DFT results

Formula; Symmetry; Case; Theory; Remark; Result; experiment
CsNaPdH2; I4mm, #107; +1.5% (001) biaxial strain; r2SCAN; without LO-TO splitting; highest Γ-point phonon frequency 1759 cm⁻¹; -
ScGeTe; P4/nmm; -; optB88-vdW; -; calculated band-gap energy 0.00 eV; -
TiSn3S7Se; R3m, #160; -; r2SCAN; -; CBM effective mass 0.58 m₀; -
BaGeAs; P-6m2; -; PBEsol; doubtful; "average DOS within approximately ±0.2 eV of the Fermi level 0.463 states/eV per atom; ⟨vF⟩ 6.175 10⁵ m/s"; -
CaIn2O4; P2_1/m, #11; -; LDA; -; E_f -2.15 eV/atom; -
La4Sc; R-3m, #166; 0.5 GPa; HSE06; -; cell volume per atom 35.0 Å³ per atom; -
Ti2Co2Al; Immm; -; EAM (force field); doubtful: it relaxed to a cell whose proportions differ from the given one's by over 8%; lowest ω_opt(Γ) (< 0 if imaginary) -69.83 cm⁻¹; -
Zn2SnSiAs4; I-42m, #121; +0.8% (001) biaxial strain; HSE06; -; perpendicular strain ε⊥ along the (001) normal -0.757 %; -
RhNi2Al3; P4/mmm, #123; -; r2SCAN; -; "average DOS within approximately ±0.2 eV of the Fermi level 0.377 states/eV per atom; Drude ħω_p (rms average over x, y and z) 5.798 eV; ωp (basal plane) 5.799 eV; c-axis Drude plasma frequency 5.794 eV; mean ρ0 × λ over crystal directions 10.09 10⁻¹⁶ Ω m²; product of resistivity and electron mean free path in the ab plane 10.23 10⁻¹⁶ Ω m²"; -
beta-HgS; -; +2% (001) biaxial strain; LDA+SOC; -; "E(ε) − E(0) 2.583 meV atom⁻¹; average of the two in-plane principal stresses (tension taken as positive) 0.863 GPa"; -
Sn2SiGe5; Cm, #8; -; PET-OMat-S (machine-learned potential); -; E_f 0.08 eV/atom; -
α-ZnP2; P43212; -2.25% uniaxial strain along [001]; HISS; -; calculated direct band gap 2.384 eV; unstrained ZnP2 (P43212): smallest direct gap = 2.46 eV (at an unstated temperature)
Rh2Co3Ni; C2/m; +1% uniaxial strain along [001]; LDA; -; magnetic moment per atom 1.05 Bohr magnetons per atom; -
CdFe2SiP; I4mm, #107; -; vdW-DF2; -; E_f -0.04 eV/atom; -
Cu3AsS4; P-43m, #215; uniaxial strain ∥ [110]: -2%; r2SCAN; -; lowest ω_opt(Γ) (< 0 if imaginary) 76.76 cm⁻¹; -
Sr6As3ICl2; C2/m, #12; -; HSE06; doubtful: it includes the strain energy of another functional's geometry; E_mix (ref. Sr2AsCl and Sr2AsI, both R-3m) 13.67 meV atom⁻¹; -
SrMg2CuGa; I4mm, #107; lattice parameters set to SrMg2AuGa values; PBEsol; -; ρλ along the c-axis 11.52 10⁻¹⁶ Ω m²; -
HfPtRhIn; F-43m; -; rSCAN; doubtful: it includes the strain energy of another functional's geometry; E_f -0.85 eV/atom; -
BaYAu2; P4/mmm, #123; -; PBEsol; -; cell volume per atom 25.9 Å³ per atom; -
Al3NAs2; I-4m2, #119; +4.5% (001) biaxial strain; r2SCAN; -; cell volume per atom 18.3 Å³ per atom; -
NiCu3Al2; Cmmm, #65; -; SevenNet-0 (machine-learned potential); -; lowest ω_opt(Γ) (< 0 if imaginary) 113.2 cm⁻¹; -
CuMg2AlS4; I-4, #82; -; HSE06; -; cell volume per atom 20.6 Å³ per atom; -
NiAu4Ag; P4/mmm, #123; -; OFR2; -; cell volume per atom 15.9 Å³ per atom; -
CsRbHfBr6; I-4, #82; -; PBEsol; -; calculated band-gap energy 3.13 eV; -